{"formula": "rocksalt LiBr", "sg": "#225", "xc": "the RPA on the bulk modulus (on r2SCAN's orbitals)", "bulk modulus by the RPA [GPa]": 30, "lab value": "bulk modulus = 24.7 GPa"}
{"formula": "MgMo2N4", "sg": "#166", "xc": "the RPA on the bulk modulus (on r2SCAN's orbitals)", "bulk modulus by the RPA [GPa]": 281}
{"formula": "ZrMoBN", "sg": "#63", "xc": "the RPA on the bulk modulus (on r2SCAN's orbitals)", "bulk modulus by the RPA [GPa]": 294}
{"formula": "Ti4VCo2B12", "sg": "#71", "xc": "the RPA on the bulk modulus (on r2SCAN's orbitals)", "bulk modulus by the RPA [GPa]": 262}
{"formula": "Zn4B6O13", "sg": "I-43m", "xc": "the RPA on the bulk modulus (on r2SCAN's orbitals)", "bulk modulus by the RPA [GPa]": 201, "lab value": "bulk modulus = 196 GPa (from ultrasonic elastic constants)"}
{"formula": "epsilon-TaN", "sg": "#189", "xc": "the RPA on the bulk modulus (on r2SCAN's orbitals)", "bulk modulus by the RPA [GPa]": 328, "lab value": "bulk modulus = 288 GPa (powder, synchrotron X-ray diffraction in a diamond anvil cell)"}
{"formula": "Th3AuAsSe", "sg": "#44", "xc": "the RPA on the bulk modulus (on r2SCAN's orbitals)", "bulk modulus by the RPA [GPa]": 106}
{"formula": "Hf2Ir6B", "sg": "#225", "xc": "the RPA on the bulk modulus (on r2SCAN's orbitals)", "bulk modulus by the RPA [GPa]": 300}
{"formula": "V2Mo2C3", "sg": "#12", "xc": "the RPA on the bulk modulus (on r2SCAN's orbitals)", "bulk modulus by the RPA [GPa]": 247}
{"formula": "wurtzite InSb", "xc": "the RPA on the bulk modulus (on r2SCAN's orbitals)", "bulk modulus by the RPA [GPa]": 48, "lab value": "InSb (zincblende, F-43m): bulk modulus = 47 GPa"}
{"formula": "MgSi", "sg": "#11", "xc": "the RPA on the bulk modulus (on r2SCAN's orbitals)", "bulk modulus by the RPA [GPa]": 65}
{"formula": "Ti5Si3", "sg": "#193", "xc": "the RPA on the bulk modulus (on r2SCAN's orbitals)", "bulk modulus by the RPA [GPa]": 141, "lab value": "bulk modulus = 140 GPa (single crystal, Hill average of elastic constants measured by resonance)"}
{"formula": "Th4AuAs3", "sg": "Pm-3m", "xc": "the RPA on the bulk modulus (on r2SCAN's orbitals)", "bulk modulus by the RPA [GPa]": 110}
{"formula": "ordered Ta0.5Nb0.5Os4", "sg": "#5", "xc": "the RPA on the bulk modulus (on r2SCAN's orbitals)", "bulk modulus by the RPA [GPa]": 360}
{"formula": "MoOs8Ir", "sg": "Amm2", "xc": "the RPA on the bulk modulus (on r2SCAN's orbitals)", "bulk modulus by the RPA [GPa]": 406}
{"formula": "V2P", "sg": "#62", "xc": "the RPA on the bulk modulus (on r2SCAN's orbitals)", "bulk modulus by the RPA [GPa]": 203}
{"formula": "Y3Cu4", "sg": "Immm", "xc": "the RPA on the bulk modulus (on r2SCAN's orbitals)", "bulk modulus by the RPA [GPa]": 74}